Simulation summary

With PBEsol, we obtain for NbRh (space group P4/mmm, no. 123) (+1.6% equibiaxial strain in (100)) a near-Fermi-level density of states (DOS, window half-width ≈ 0.2 eV) of 0.840 states/eV per atom, a mean Fermi velocity ⟨vF⟩ of 6.042 10⁵ m/s, a strain energy Es of 10.42 meV/atom and an average in-plane stress (σxx + σyy)/2 (tensile > 0) of 6.867 GPa.
With HSE03, we obtain for Ba2VO4 (space group I4/mmm, no. 139) a V/N of 15.1 A^3/atom.
With PET-MAD-S 1.6 (machine-learned potential), we obtain for LaPtAsF (space group P4/nmm, no. 129) (remark: doubtful: it relaxed to a cell whose proportions differ from the given one's by over 8%) a V/N of 18.2 A^3/atom.
With PBEsol, we obtain for Zn2Mg2SeTe3 (space group R3m, no. 160) (+2% [11-20] uniaxial strain) a calculated Eg^dir of 1.391 eV.
Calculations on boron nitride (BN) (space group P-6m2, no. 187) (pressure: 4.5 GPa) with rev-vdW-DF2 (remark: without LO-TO splitting) yield a top zone-centre optical mode of 1374 cm-1. In experiments on BN (hexagonal layered (h-BN), P63/mmc) at ambient pressure, the highest zone-centre phonon is 1365 cm⁻¹ (powder, Raman spectroscopy).
Calculations on TaW (space group Fd-3m, no. 227) with LDA (remark: without LO-TO splitting) yield a top zone-centre optical mode of 201 cm-1.
With PBEsol, we obtain for HfSeH2 (space group R3m) a V/N of 11.6 A^3/atom.
With r²SCAN, we obtain for lutetium tantalate (LuTaO4) (space group I4_1/a, no. 88) (remark: doubtful) an average electron effective mass of 2.03 m0.
Calculations on mercurous nitrite (HgNO2) (space group P2_1/c, no. 14) with PET-MAD-S 1.6+D3(BJ) (machine-learned potential) yield a V/N of 16.9 A^3/atom.
With r²SCAN, we obtain for AlInGaBSb4 (space group Pm) a maximum zone-centre vibrational frequency of the computational cell of 497.6 cm-1.
Calculations on Ir2Rh3Al5 (space group P4/mmm, no. 123) with PBEsol yield a near-Fermi-level density of states (DOS, window half-width ≈ 0.2 eV) of 0.259 states/eV per atom, a Voigt–Reuss–Hill shear modulus of 113.2 GPa, an E_VRH of 291.1 GPa, an elastic stiffness c11 of 350.8 GPa, an elastic stiffness c12 of 166.2 GPa and an elastic stiffness c13 of 162.1 GPa.
With PET-OMat-S (machine-learned potential), we obtain for Zr4Ta4Si3Ge (space group I4mm, no. 107) a formation energy per atom of -0.68 eV/atom.
Calculations on HfTiSi2C4 (space group P3m1) with HSE06 (remark: without LO-TO splitting) yield a top zone-centre optical mode of 851 cm-1.
Calculations on LaLuNb2O8 (space group Cm, no. 8) (+2% equibiaxial strain in (001)) with r²SCAN+rVV10 yield a V/N of 13.5 A^3/atom.
With optB86b-vdW, we obtain for B2PSb (space group R3m) a V/N of 14.9 A^3/atom.
Calculations on Sc3InAl2N6 (space group P-3m1) with PET-OMAD-S (machine-learned potential) yield a bulk modulus K of 217 GPa.
Calculations on Zr4Mo4Al3Ga (space group Amm2, no. 38) (+2.4% biaxial strain in (001), no Poisson relaxation) with r²SCAN yield a mean nearest-neighbour distance of 2.782 Å, a shortest Ga–neighbor distance in the first coordination shell of 2.761 Å and a longest center-to-vertex distance in the Ga coordination polyhedron of 2.902 Å.
With HISS, we obtain for ScIr2In (space group Fm-3m, no. 225) (at the lattice parameters of ScNi2In) a near-Fermi-level density of states (DOS, window half-width ≈ 0.2 eV) of 0.072 states/eV per atom.
With HSE06, we obtain for Zr2Co2Au (space group Immm, no. 71) (remark: doubtful: it relaxed to a cell whose proportions differ from the given one's by over 8%) a lowest zone-centre optic mode frequency (negative when imaginary) of -317.1 cm-1.
With rVV10, we obtain for TiPtS2Se2 (space group P3m1, no. 156) a near-Fermi-level density of states (DOS, window half-width ≈ 0.2 eV) of 0.230 states/eV per atom.
With LDA, we obtain for In3Ga2Tl2P7 (space group R3m, no. 160) (remark: doubtful: it includes the strain energy of another functional's geometry) a formation energy per atom of -0.11 eV/atom.
Calculations on ScTiCu (space group P4/nmm, no. 129) with PET-OMAD-S (machine-learned potential) yield an elastic stiffness c44 of 57.63 GPa, a νH of 0.297, a polycrystalline P-wave velocity of 5.368 km s⁻¹, a transverse elastic wave velocity in the polycrystal of 2.886 km s⁻¹ and a θD^el of 374.5 K.
Calculations on N2SeS2O2 (space group C2/c, no. 15) with r²SCAN+D3(BJ) (remark: without LO-TO splitting) yield a top zone-centre optical mode of 1213 cm-1.
Calculations on Sb4S3SeTe2 (space group R3m, no. 160) ([11-20], [1-100] shear strain component = +1.8%) with r²SCAN+D3(BJ) yield a lowest zone-centre optic mode frequency (negative when imaginary) of 12.42 cm-1.